We ran DFT-r2SCAN on hexagonal Y-Co-Sn compound Y₃Co₈Sn₄ (space group P6₃mc, hexagonal) and found that its net magnetization is 0.0 μB per atom. In the lab, it shows a saturation moment per atom of 0.1693 μB (polycrystal, 2 K, isothermal magnetisation).